Computed values

1. Ca2BeSb2 in Ibam: HSE calculated min. direct gap 0.99 eV
2. tetragonal Lu3O4Cl in P4/mmm, #123: r²SCAN ρ_calc 8.19 g/cm³, cohesive energy (E_coh) 6.66 eV atom⁻¹
3. triclinic Mo6PbSe6S2 in P-1, #2: r²SCAN atomic volume 21.0 Å³/atom
4. rhombohedral Ga3Ni2Li3O8 in R-3m, #166, transition: Curie: r2SCAN linear response, mean field MFA Curie temperature from linear-response Jij 608 K
5. orthorhombic PdCuBa3O5 in Cmmm, #65: r²SCAN magnetization M 0.00 μ_B/atom
6. LiMg2Ag in Fm-3m: r²SCAN ΔHf -0.19 eV atom⁻¹
7. cubic Fe4ZrHf in F-43m, #216, transition: Curie: PBE force theorem, mean field MFA Curie temperature from force-theorem Jij 1285 K
8. NiTeO4 in P21/c: r2SCAN linear response, Monte Carlo linear-response Néel temperature TN 88 K
9. rhombohedral HeNiO2 in R-3m, #166, element: He: r2SCAN+rVV10, harmonic minimum optical phonon frequency at q = 0 (r2SCAN, imaginary given as negative) 64 cm^-1, highest q = 0 phonon frequency from the analytic part of the r2SCAN dynamical matrix 692 cm^-1, lowest wavenumber of the cell-doubling phonons calculated with r2SCAN (negative if imaginary) 13 cm^-1, phonon ω_min (r2SCAN, negative if imaginary, else 0) 0 cm^-1, maximum phonon frequency (r2SCAN) 695 cm^-1, average phonon frequency (r2SCAN) 388 cm^-1
10. tetragonal MgLaAs2 in P4/nmm, #129: a learned potential, on a structure that the potential relaxed and DFT didn't MLIP-relaxed volume (no DFT relaxation) 23.07 Å³/atom, ΔEf with both energy and relaxation from an ML potential instead of DFT -1.062 eV atom⁻¹, MLIP energy above competing phases (MLIP-relaxed structure, no DFT relaxation) 153 meV atom⁻¹
11. cubic In3Na4I13 in P-43m, #215: GGA-PBE atomic volume 102.7 Å³/atom
12. orthorhombic CrScC2 in Pmmn, #59: r²SCAN ΔHf -0.37 eV atom⁻¹
13. Ba2N in P-3m1: r2SCAN+rVV10 calculated band gap 0.00 eV [experimental value: Ba2N (R-3m): band gap = 0 eV (metallic, no gap)]
14. orthorhombic YGe in Pnma, #62: GGA-PBE ΔHf -0.90 eV atom⁻¹
15. orthorhombic Mn2CuF6 in Pca21, #29: r2SCAN+U magnetization M 1.00 μ_B/atom
16. orthorhombic LaNaCs2P2 in Ibam, #72: r²SCAN calculated band gap 1.52 eV